Simulation summary

Compound, Symmetry, System, Theory, Result, experimental value
double perovskite Cs2AgInF6, Fm-3m, -, PW91, Poisson's ratio from the Hill-averaged bulk and shear moduli 0.351; aggregate compressional wave velocity VP 3.376 km s⁻¹; transverse acoustic velocity vT in polycrystalline form 1.618 km s⁻¹; θD from the mean sound velocity 201.4 K, -
rock-salt InN, Fm-3m, on the lattice of ZrN, DFT (r2SCAN), Poisson's ratio from the Hill-averaged bulk and shear moduli 0.269; aggregate compressional wave velocity VP 6.717 km s⁻¹; transverse acoustic velocity vT in polycrystalline form 3.778 km s⁻¹; θD from the mean sound velocity 545.6 K, unstrained InN (P63mc): Debye temperature = 674 K (300 K)
Hf2LaKO6, "Fm-3m, no. 225", -, DFT (r2SCAN), Poisson's ratio from the Hill-averaged bulk and shear moduli 0.260; aggregate compressional wave velocity VP 6.484 km s⁻¹; transverse acoustic velocity vT in polycrystalline form 3.691 km s⁻¹; θD from the mean sound velocity 508.3 K, -
strontium zirconium trioxide, "Pm-3m, no. 221", at a pressure of 5 GPa, DFT (PBEsol), Poisson's ratio from the Hill-averaged bulk and shear moduli 0.268; aggregate compressional wave velocity VP 7.625 km s⁻¹; transverse acoustic velocity vT in polycrystalline form 4.292 km s⁻¹; θD from the mean sound velocity 595.0 K, SrZrO3 (Pnma) at ambient pressure: Poisson's ratio = 0.25
zinc blende gallium monophosphide, -, -, DFT (r2SCAN), Poisson's ratio from the Hill-averaged bulk and shear moduli 0.243; empirical-model Hv 8.459 GPa; aggregate compressional wave velocity VP 6.372 km s⁻¹; transverse acoustic velocity vT in polycrystalline form 3.711 km s⁻¹; θD from the mean sound velocity 447.4 K, "Poisson's ratio = 0.307 (zincblende), hardness = 940 kgf/mm² (zincblende), longitudinal speed of sound = 6.3 km/s, transverse speed of sound = 3.75 km/s, Debye temperature = 446 K (sphalerite)"
rock salt titanium(IV) carbide, "Fm-3m, no. 225", -, DFT (LDA), Poisson's ratio from the Hill-averaged bulk and shear moduli 0.215; aggregate compressional wave velocity VP 10.38 km s⁻¹; transverse acoustic velocity vT in polycrystalline form 6.252 km s⁻¹; θD from the mean sound velocity 964.1 K, "Poisson's ratio = 0.19 (bulk value), longitudinal speed of sound = 10.03 km/s (298 K), transverse speed of sound = 6.1 km/s (ceramic, 96% dense, pulse-echo ultrasonic), Debye temperature = 940 K (from elastic constants, per gram-atom of alloy)"
cubic scandium(III) nitride, -, -, DFT (PBE), Poisson's ratio from the Hill-averaged bulk and shear moduli 0.190; aggregate compressional wave velocity VP 9.670 km s⁻¹; transverse acoustic velocity vT in polycrystalline form 5.985 km s⁻¹; θD from the mean sound velocity 870.9 K, Debye temperature = 721 K
rock salt lead monotelluride, -, -, DFT (PBE), Poisson's ratio from the Hill-averaged bulk and shear moduli 0.245; aggregate compressional wave velocity VP 3.028 km s⁻¹; transverse acoustic velocity vT in polycrystalline form 1.760 km s⁻¹; θD from the mean sound velocity 177.3 K, "Poisson's ratio = 0.26, longitudinal speed of sound = 2910 m/s (rock-salt, ultrasonic), transverse speed of sound = 1600 m/s (NaCl type), Debye temperature = 125 K (cubic, single crystal)"
AuCu3-type YIn3, Pm-3m, -, PW91, Poisson's ratio from the Hill-averaged bulk and shear moduli 0.310; aggregate compressional wave velocity VP 3.472 km s⁻¹; transverse acoustic velocity vT in polycrystalline form 1.822 km s⁻¹; θD from the mean sound velocity 207.0 K, -
ordered ZnSe0.25S0.75, "P-43m, no. 215", -, DFT (PBEsol), Poisson's ratio from the Hill-averaged bulk and shear moduli 0.313; aggregate compressional wave velocity VP 5.154 km s⁻¹; transverse acoustic velocity vT in polycrystalline form 2.689 km s⁻¹; θD from the mean sound velocity 330.3 K, -
AlGaO3, "Pm-3m, no. 221", -, DFT (PBE), Poisson's ratio from the Hill-averaged bulk and shear moduli 0.332; aggregate compressional wave velocity VP 7.152 km s⁻¹; transverse acoustic velocity vT in polycrystalline form 3.591 km s⁻¹; θD from the mean sound velocity 557.7 K, -
pyrite-type palladium diarsenide, -, -, DFT (r2SCAN), Poisson's ratio from the Hill-averaged bulk and shear moduli 0.277; aggregate compressional wave velocity VP 5.200 km s⁻¹; transverse acoustic velocity vT in polycrystalline form 2.890 km s⁻¹; θD from the mean sound velocity 364.0 K, -
B2 AlIr, -, -, DFT (PBE), Poisson's ratio from the Hill-averaged bulk and shear moduli 0.329; aggregate compressional wave velocity VP 5.134 km s⁻¹; transverse acoustic velocity vT in polycrystalline form 2.592 km s⁻¹; θD from the mean sound velocity 361.2 K, -
lanthanum monoxide, "Fm-3m, no. 225", constrained to the CeO lattice, DFT (PBEsol), Poisson's ratio from the Hill-averaged bulk and shear moduli 0.334; aggregate compressional wave velocity VP 6.189 km s⁻¹; transverse acoustic velocity vT in polycrystalline form 3.092 km s⁻¹; θD from the mean sound velocity 420.3 K, "unstrained LaO (Fm-3m): Debye temperature = 305 K (polycrystal, calorimetric, normal-state heat capacity)"
rock salt lead monosulfide, -, -, optB88-vdW, Poisson's ratio from the Hill-averaged bulk and shear moduli 0.271; aggregate compressional wave velocity VP 3.671 km s⁻¹; transverse acoustic velocity vT in polycrystalline form 2.057 km s⁻¹; θD from the mean sound velocity 226.2 K, "Poisson's ratio = 0.27 (polycrystal), longitudinal speed of sound = 4080 m/s (cubic, 298 K), transverse speed of sound = 1910 m/s (NaCl type), Debye temperature = 228 K"
Mo3Ag, "Cmmm, no. 65", -, DFT (PBE), Poisson's ratio from the Hill-averaged bulk and shear moduli 0.398; aggregate compressional wave velocity VP 5.003 km s⁻¹; transverse acoustic velocity vT in polycrystalline form 2.059 km s⁻¹; θD from the mean sound velocity 273.9 K, -
FeMgCaH6, "F-43m, no. 216", -, DFT (PBEsol), Poisson's ratio from the Hill-averaged bulk and shear moduli 0.212; aggregate compressional wave velocity VP 6.990 km s⁻¹; transverse acoustic velocity vT in polycrystalline form 4.227 km s⁻¹; θD from the mean sound velocity 691.6 K, -
Ti4CN3, Pm-3m, -, DFT (r2SCAN), Poisson's ratio from the Hill-averaged bulk and shear moduli 0.198; aggregate compressional wave velocity VP 10.47 km s⁻¹; transverse acoustic velocity vT in polycrystalline form 6.429 km s⁻¹; θD from the mean sound velocity 991.8 K, -
zinc blende magnesium monoxide, -, -, DFT (r2SCAN), Poisson's ratio from the Hill-averaged bulk and shear moduli 0.341; aggregate compressional wave velocity VP 8.227 km s⁻¹; transverse acoustic velocity vT in polycrystalline form 4.046 km s⁻¹; θD from the mean sound velocity 593.8 K, "MgO (Fm-3m): Poisson's ratio = 0.18 (295 K, Voigt-Reuss-Hill average of measured elastic constants), transverse speed of sound = 5.9974 km/s; MgO (cubic, Fm-3m): Debye temperature = 950 K (single crystal); MgO (periclase, Fm-3m): longitudinal speed of sound = 9.68 km/s"
Cs2AgScF6, Fm-3m, on the lattice of Cs2AgGaF6, DFT (PBEsol), Poisson's ratio from the Hill-averaged bulk and shear moduli 0.381; aggregate compressional wave velocity VP 4.133 km s⁻¹; transverse acoustic velocity vT in polycrystalline form 1.813 km s⁻¹; θD from the mean sound velocity 238.1 K, -
ordered AlSb0.25P0.75, "P-43m, no. 215", -, DFT (r2SCAN), Poisson's ratio from the Hill-averaged bulk and shear moduli 0.259; empirical-model Hv 6.866 GPa; aggregate compressional wave velocity VP 6.864 km s⁻¹; transverse acoustic velocity vT in polycrystalline form 3.914 km s⁻¹; θD from the mean sound velocity 458.3 K, -
PdTiSi, "F-43m, no. 216", -, DFT (r2SCAN), Poisson's ratio from the Hill-averaged bulk and shear moduli 0.322; aggregate compressional wave velocity VP 6.323 km s⁻¹; transverse acoustic velocity vT in polycrystalline form 3.238 km s⁻¹; θD from the mean sound velocity 423.1 K, -
TlLa3C, "Pm-3m, no. 221", -, DFT (PBE), Poisson's ratio from the Hill-averaged bulk and shear moduli 0.242; aggregate compressional wave velocity VP 3.777 km s⁻¹; transverse acoustic velocity vT in polycrystalline form 2.204 km s⁻¹; θD from the mean sound velocity 236.1 K, -
dimagnesium silicide, "Fm-3m, no. 225", -, r2SCAN+SOC, Poisson's ratio from the Hill-averaged bulk and shear moduli 0.161; aggregate compressional wave velocity VP 7.974 km s⁻¹; transverse acoustic velocity vT in polycrystalline form 5.068 km s⁻¹; θD from the mean sound velocity 600.3 K, "Poisson's ratio = 0.18, Debye temperature = 570 K (from elastic constants, resonant ultrasound)"
cesium hexafluorostannate(IV), "Fm-3m, no. 225", -, DFT (PBEsol), Poisson's ratio from the Hill-averaged bulk and shear moduli 0.323; aggregate compressional wave velocity VP 2.236 km s⁻¹; transverse acoustic velocity vT in polycrystalline form 1.143 km s⁻¹; θD from the mean sound velocity 137.6 K, -
B1 gallium mononitride, -, -, WC, Poisson's ratio from the Hill-averaged bulk and shear moduli 0.222; aggregate compressional wave velocity VP 8.138 km s⁻¹; transverse acoustic velocity vT in polycrystalline form 4.867 km s⁻¹; θD from the mean sound velocity 755.2 K, "GaN (P63mc): Poisson's ratio = 0.18 (single crystal, 298 K), transverse speed of sound = 4.444 km/s (single crystal, average of measured single-crystal elastic constants), Debye temperature = 653 K (single crystal, from elastic constants, average of measured single-crystal elastic constants); GaN (wurtzite, P63mc): longitudinal speed of sound = 8 km/s"
titanium orthosilicate, "F-43m, no. 216", -, DFT (r2SCAN), Poisson's ratio from the Hill-averaged bulk and shear moduli 0.394; aggregate compressional wave velocity VP 9.150 km s⁻¹; transverse acoustic velocity vT in polycrystalline form 3.824 km s⁻¹; θD from the mean sound velocity 470.9 K, -
ordered Mg0.5Cd0.5Ga2O4, "F-43m, no. 216", -, DFT (LDA), Poisson's ratio from the Hill-averaged bulk and shear moduli 0.338; aggregate compressional wave velocity VP 6.759 km s⁻¹; transverse acoustic velocity vT in polycrystalline form 3.344 km s⁻¹; θD from the mean sound velocity 505.1 K, -
TiGe, F-43m, on the lattice of PbGe, DFT (r2SCAN), Poisson's ratio from the Hill-averaged bulk and shear moduli 0.252; aggregate compressional wave velocity VP 3.254 km s⁻¹; transverse acoustic velocity vT in polycrystalline form 1.873 km s⁻¹; θD from the mean sound velocity 194.6 K, -
sphalerite zinc monoselenide, -, -, DFT (PBE), Poisson's ratio from the Hill-averaged bulk and shear moduli 0.293; aggregate compressional wave velocity VP 4.269 km s⁻¹; transverse acoustic velocity vT in polycrystalline form 2.309 km s⁻¹; θD from the mean sound velocity 267.3 K, "Poisson's ratio = 0.29, longitudinal speed of sound = 4.58 km/s, transverse speed of sound = 2.46 km/s, Debye temperature = 270 K (cubic, single crystal)"
MgCu2-type YPt2, -, -, DFT (PBE), Poisson's ratio from the Hill-averaged bulk and shear moduli 0.299; aggregate compressional wave velocity VP 4.420 km s⁻¹; transverse acoustic velocity vT in polycrystalline form 2.368 km s⁻¹; θD from the mean sound velocity 295.6 K, -
In3Lu, "Pm-3m, no. 221", -, r2SCAN+D3(BJ), Poisson's ratio from the Hill-averaged bulk and shear moduli 0.303; aggregate compressional wave velocity VP 3.351 km s⁻¹; transverse acoustic velocity vT in polycrystalline form 1.781 km s⁻¹; θD from the mean sound velocity 207.3 K, "Debye temperature = 151 K (single crystal, Grüneisen-Bloch fit to resistivity)"